compound	symmetry	system	theory	remark	result	observed
AgAuGa₂Se₄	I-4, no. 82	-	r2SCAN+rVV10	-	ΔEf -0.4 eV atom⁻¹	-
Ba₂CaZnO₄	Cmmm, no. 65	-	DFT (PBEsol)	doubtful: the cell and its end members may not have kept one structure	mixing energy relative to Ca₃ZnO₄ and Ba₃ZnO₄ in the Cmmm structure 102.7 meV/atom	-
Rh₂Ni₃	Immm, no. 71	ε_biax = -1.5% in the (100) plane	DFT (PBEsol)	-	minimum optical phonon frequency ω_min at the Γ point (imaginary modes negative) 105.2 cm⁻¹	-
LaRh₂Pd₄	I4/mmm, no. 139	-	DFT (r2SCAN)	-	basal-plane ρe-ph at room temperature 19.17 μΩ-cm; c-axis resistivity due to electron-phonon scattering at room temperature 12.96 μΩ-cm; λe-ph 0.376; mean free path of electrons at room temperature 5.950 nm	-
SrSn₅Te₆	C2/m, no. 12	-	hybrid DFT (HSE06)	-	calculated bandgap 0.7 eV	-
Co₃NiGeSi₃	R3, no. 146	-	DFT (PBEsol)	-	volume 11 Å^3/atom	-
zinc metastannate (ZnSnO₃)	Amm2, no. 38	-	DFT (LDA)	-	calculated bandgap 0.5 eV	ZnSnO3 (phase not stated): band gap 3.5 eV (1e+20 carriers per cm³)
ZrTaNiSi₃	Amm2, no. 38	-	DFT (PBEsol)	-	bulk modulus 155 GPa	-
HfTi₂Mg	P4/mmm, no. 123	-	PBEsol+DMFT	-	largest local d moment surviving at long times in the paramagnet 0.259 μB; instantaneous d-shell moment (maximum over sites) 1.718 μB; mass enhancement m*/m 1.208	-
germanium monoselenide (GeSe)	R-3m, no. 166	-	r2SCAN+rVV10	doubtful: the gap is so narrow that the bands may be crossed or inverted	calculated bandgap 0.1 eV	GeSe (Pnma): band gap 1.08 eV (indirect)
LaSc₂N	R-3m, no. 166	-	MACE-MPA-0 (machine-learned potential)	-	bulk modulus 62 GPa	-
Mg3NiO4	Pm-3m	-1.5% uniaxial strain along [110]	hybrid DFT (HSE06)	-	volume 9 Å^3/atom	-
BaPtGe₃	I4mm, no. 107	-	DFT (r2SCAN)	-	mean density of states in a window of roughly ±0.2 eV centred on EF 0.332 states/eV per atom	-
Hf2InN2	P2/m	-	rVV10	-	ΔEf -1.1 eV atom⁻¹	-
V2Ag	Fmmm	-	DFT (LDA)	-	mean density of states in a window of roughly ±0.2 eV centred on EF 0.905 states/eV per atom; avg. Fermi velocity vF 2.838 10⁵ m/s	-
HfS2	I4/m	on the lattice of TiS2	HISS	-	calculated lowest direct band-gap energy E_dir 1.788 eV	-
MgLaZn₂Ge₂	P-3m1, no. 164	-	SevenNet-l3i5 (machine-learned potential)	-	minimum optical phonon frequency ω_min at the Γ point (imaginary modes negative) -75.41 cm⁻¹	-
monoclinic Cu₂SiS₃	-	+1.2% [001] uniaxial strain	hybrid DFT (HSE06)	-	calculated bandgap 2.4 eV	unstrained Cu2SiS3 (Cc): band gap 2.56 eV (powder)
ZrScRh10	C2/m	-0.75% uniaxial strain along [100]	HISS	-	calculated bandgap 0.0 eV	-
CuAu-ordered copper aluminium diselenide	-	+0.8% [110] uniaxial strain	DFT (LDA)	without LO-TO splitting	highest-frequency Γ mode without LO–TO splitting 379 cm⁻¹	-
V₂Ru₃Zn	P4/mmm, no. 123	-	DFT (PBEsol)	-	minimum optical phonon frequency ω_min at the Γ point (imaginary modes negative) 118.1 cm⁻¹; basal-plane ρe-ph at room temperature 25.91 μΩ-cm; c-axis resistivity due to electron-phonon scattering at room temperature 136.9 μΩ-cm; λe-ph 0.607; mean free path of electrons at room temperature 11.33 nm	-
BaAuPb₃	I4mm, no. 107	-	DFT (r2SCAN)	-	mean density of states in a window of roughly ±0.2 eV centred on EF 0.341 states/eV per atom	-
Nd₂Ru₂GeSi	P4mm, no. 99	at 4 GPa	HSEsol	-	net spin moment 1.2 μ_B/atom	-
PbGaAlTe₄	P4/nbm, no. 125	-	B3LYP	without LO-TO splitting	highest-frequency Γ mode without LO–TO splitting 331 cm⁻¹	-